{"formula": "hexagonal YInO3(10-10)", "sg": "P6_3cm", "case": "top layer O, then YInO, O and YInO3, from the bulk band edges", "xc": "HSE06 hybrid DFT", "ionisation energy [eV]": 6.21}
{"formula": "SrB4O7", "sg": "Pmn21", "case": "(110) surface, ending in SrO over O, from the bulk band edges", "xc": "r2SCAN meta-GGA", "ionisation energy [eV]": 6.57}
{"formula": "NaCl-type MnTe(100)", "case": "top layer MnTe, then MnTe, from the bulk band edges", "xc": "r2SCAN+rVV10", "ionisation energy [eV]": 4.32, "lab value": "MnTe (P63mc): ionisation energy = 5 eV (film, UPS work function plus XPS valence-band maximum)"}
{"formula": "monoclinic ordered CdGeAs1.5P0.5(11-1)", "sg": "C2", "case": "top layer As, then CdGe, from the bulk band edges", "xc": "HSE06 hybrid DFT", "ionisation energy [eV]": 5.25}
{"formula": "hexagonal perovskite Ba3MgSb2O9(0001)", "case": "top layer half a plane of Mg, then BaO3, from the bulk band edges", "xc": "r2SCAN meta-GGA", "ionisation energy [eV]": 4.84}
{"formula": "monoclinic BaC2(31-1)", "sg": "C2/c", "case": "top layer BaC2, then BaC2, from the bulk band edges", "xc": "r2SCAN meta-GGA", "ionisation energy [eV]": 4.60}
{"formula": "marcasite FeTe2(010)", "sg": "Pnnm", "case": "top layer Te, then Fe, from the bulk band edges", "xc": "HSE06 hybrid DFT", "ionisation energy [eV]": 4.78}
{"formula": "cubic Mg4P6ON12(100)", "sg": "I-43m", "case": "top layer half a plane of P, then Mg2N4, from the bulk band edges", "xc": "HSE06 hybrid DFT", "ionisation energy [eV]": 7.08}
{"formula": "tetragonal Ga4GeSb2Te(001)", "sg": "I-42m", "case": "top layer half a plane of Ga, then 2 Sb, from the bulk band edges", "xc": "HSE06 hybrid DFT", "ionisation energy [eV]": 4.61}
{"formula": "α-Mg2GeO4(100)", "case": "top layer Mg, then 2 O, from the bulk band edges", "xc": "HSE06 hybrid DFT", "ionisation energy [eV]": 6.74}
{"formula": "rhombohedral BiSb3Te6(0001)", "sg": "R3m", "case": "top layer Te, then Bi, from the bulk band edges", "xc": "r2SCAN+rVV10", "ionisation energy [eV]": 4.86}
{"formula": "α-B2O3(10-10)", "sg": "P3_121", "case": "top layer B, then O (out of BO2) and O, from the bulk band edges", "xc": "r2SCAN meta-GGA", "ionisation energy [eV]": 8.78}
{"formula": "Ba4Fe3Se10", "sg": "P21/c", "case": "(011) surface, ending in Ba over Se, from the bulk band edges", "xc": "r2SCAN+rVV10", "ionisation energy [eV]": 4.48}
{"formula": "monoclinic HfVO4(110)", "sg": "C2/m", "case": "top layer O, then O and V, from the bulk band edges", "xc": "r2SCAN+U", "ionisation energy [eV]": 5.79}
{"formula": "cubic NiCoCr4S8(100)", "sg": "F-43m", "case": "top layer Cr2S4, then Co, Cr2S4 and Ni, from the bulk band edges", "xc": "HSE06 hybrid DFT", "ionisation energy [eV]": 6.78}
{"formula": "BeS", "sg": "P42/mnm", "case": "(001) surface, ending in BeS over BeS, from the bulk band edges", "xc": "r2SCAN meta-GGA", "ionisation energy [eV]": 6.52}
{"formula": "orthorhombic Zn3V2O8(110)", "sg": "Cmce", "case": "top layer O, then half a plane of O and ZnVO, from the bulk band edges", "xc": "r2SCAN meta-GGA", "ionisation energy [eV]": 8.02}
{"formula": "tetragonal Sr2Fe2OSe2F2(101)", "sg": "I4/mmm", "case": "top layer FeO, then Sr, from the bulk band edges", "xc": "HSE06 hybrid DFT", "ionisation energy [eV]": 4.28}
{"formula": "monoclinic Sr8PtSi2O14(001)", "sg": "C2", "case": "top layer SrO, then O, from the bulk band edges", "xc": "r2SCAN meta-GGA", "ionisation energy [eV]": 3.59}
{"formula": "orthorhombic Mn(OH)Cl(101)", "sg": "Pnma", "case": "top layer Cl, then Cl, from the bulk band edges", "xc": "HSE06 hybrid DFT", "ionisation energy [eV]": 7.29}
{"formula": "tetragonal CuGaAl4Se8(101)", "sg": "P-42m", "case": "top layer 2 Se, then 2 Al, from the bulk band edges", "xc": "HSE06 hybrid DFT", "ionisation energy [eV]": 6.10}
{"formula": "La2S3", "sg": "Pnma", "case": "(201) surface, ending in half a plane of S over S (out of LaS), half a plane of La, La (out of LaS), half a plane of S and S, from the bulk band edges", "xc": "HSE06 hybrid DFT", "ionisation energy [eV]": 5.55}
{"formula": "Cu2MgSiTe3S", "sg": "Cm", "case": "(11-1) surface, ending in Cu over Te, from the bulk band edges", "xc": "HSE06 hybrid DFT", "ionisation energy [eV]": 6.00}
{"formula": "tetragonal AgPdAuF6(100)", "sg": "P4_2nm", "case": "top layer F, then 2 F, from the bulk band edges", "xc": "r2SCAN meta-GGA", "ionisation energy [eV]": 7.27}